Mg2O6ScTa [R3, no. 146] | DD-r²SCANH with spin-orbit coupling | DD-r2SCANH minimum direct gap minus fundamental gap: 0.17 eV
CdFe3S4 [P-43m] | r²SCAN | D_calc: 4.09 g/cm^3 | decomposition energy ΔEd (compound minus competing phases): 75 meV atom⁻¹ | cohesive energy per atom: 3.90 eV/atom
SrIr2GeSi [P4/nmm], no spin | r²SCAN | volume per atom: 18 Å^3/atom
BrCl3P [Cm, no. 8] | r²SCAN+D4 | ΔEf: -0.7 eV/atom
Ru3SiY2 [P63/mmc, no. 194] | r²SCAN (remark: the magnetic order is undecided) | highest magnetic moment on any atom: 0.75 Bohr magnetons | Js: 0.21 T | abs(P(EF)): 15 % | energy of the lowest non-ferromagnetic order relative to the ferromagnetic state: 2 meV per magnetic atom
Tl3BO3 (thallium(I) orthoborate) [P63/m, no. 176] | r²SCAN+rVV10 | volume per atom: 19 Å^3/atom; vs lab value: volume 20.09 Å³/atom (diffraction)
Si4ONH13 [P1] | r²SCAN+D4 | D_calc: 1.18 g/cm^3
Mn2NaO6Pr [Pmn21, no. 31] | r²SCAN | D_calc: 5.89 g/cm^3 | decomposition energy ΔEd (compound minus competing phases): 6 meV atom⁻¹
CsPF6 (cesium hexafluorophosphate) [R-3m, no. 166] | r²SCAN+rVV10 | volume per atom: 16 Å^3/atom
delafossite CuRhO2 [R-3m], temperature: 300, doping: 21 | scattering in proportion to the density of states in r²SCAN | Seebeck coefficient at 300 K and an electron concentration of 10²¹ cm⁻³ with a scattering rate proportional to the density of states: -36 μV K⁻¹ | thermopower at 300 K for hole doping of 10²¹ cm⁻³ in the DOS scattering model: 139 μV K⁻¹
B2CRh2Y [I4/mmm, no. 139], (112) surface plane | r²SCAN | E_surf: 1.7 J/m^2
B3Ca2H13 [Pm, no. 6] | GGA-PBE | volume per atom: 10 Å^3/atom
C2TaW [P63/mmc, no. 194] | r²SCAN | ΔEf: -0.4 eV/atom
H6IrP3 [R32, no. 155] | G₀W₀@r²SCAN (with r²SCAN's spin-orbit coupling added) | theoretical spin-orbit-corrected G0W0 minimum direct gap: 3.98 eV | lowest direct bandgap relative to the fundamental bandgap (one-shot GW with spin-orbit interaction): 0.38 eV
C9La [C2/m, no. 12], spin-restricted | r²SCAN+rVV10 | D_calc: 3.95 g/cm^3 | cohesive energy per atom: 7.46 eV/atom | N(EF): 0.234 per eV per atom
TlBeBr4 [P-3] | r²SCAN+rVV10 | magnetic moment: 0.0 μB/atom